Calculated properties

| crystal | space group | case | functional | remark | volume [Å³/atom] | lab value |
|---|---|---|---|---|---|---|
| 2H-molybdenum(IV) telluride | #194 | biaxially strained by +1.5% in the (11-20) plane | rVV10 | - | 27.2 | unstrained MoTe2 (P63/mmc): volume = 24.96 Å³/atom (diffraction) |
| AgIr2Cu21 | #10 | - | PBEsol | - | 11.8 | - |
| Li2BeSiTe4 | Fmm2 | - | PBEsol | - | 26.6 | - |
| Mg3La2O6 | R3m | - | HSE06 | - | 15.2 | - |
| ScPt5Sb | #123 | under 1.5 GPa | PBEsol | - | 16.9 | - |
| Mo3Au | #223 | - | vdW-DF2 | - | 17.3 | - |
| Nb8Ag | #139 | - | r²SCAN+D3(BJ)-ATM | - | 17.8 | - |
| Cd5BeS5Te | #156 | - | MACE-MPA-0 (machine-learned potential) | - | 25.8 | - |
| Au3AgBi2In2 | #8 | - | PBEsol | - | 22.8 | - |
| W2SSe2Te | #156 | biaxially strained by +0.8% in the (0001) plane | r²SCAN+D3(BJ) | - | 21.3 | - |
| Ga | Pa-3 | - | LDA | - | 17.5 | Ga (Cmcm): volume = 18.63 Å³/atom (220 K, diffraction) |
| Zn3CdPb4As6Sb2 | #1 | - | r²SCAN | - | 29.0 | - |
| SnPbGe3Si | Cc | - | PBEsol | doubtful: it relaxed to a cell whose proportions differ from the given one's by over 8% | 26.8 | - |
| BiSb2Te4 | #166 | - | rVV10 | - | 34.6 | - |
| Mn3N2 | I4/mmm | -3% uniaxial strain along [001] | PBEsol | not the ground state | 9.2 | - |
| C38H22 | #14 | under 0.5 GPa | HSE06+D3(BJ) | - | 9.9 | C38H22 (P21/c) at ambient pressure: volume = 10.64 Å³/atom (173 K, diffraction) |